Calculations on Na2ZnGe2S6 (Cc, no. 9) with HSE06 yield a calculated least direct gap of 3.50 eV. Measurements on Na2ZnGe2S6 (Cc) find a band gap of 3.25 eV. With rev-vdW-DF2, we obtain for Cs2AgVS4 (Fddd, no. 70) a lattice constant a of 5.801 Å, a lattice constant b of 13.948 Å and a lattice constant c of 23.984 Å. In the lab, it shows a = 5.846, b = 13.943, c = 24.241 Å (diffraction, on the paper's own axes).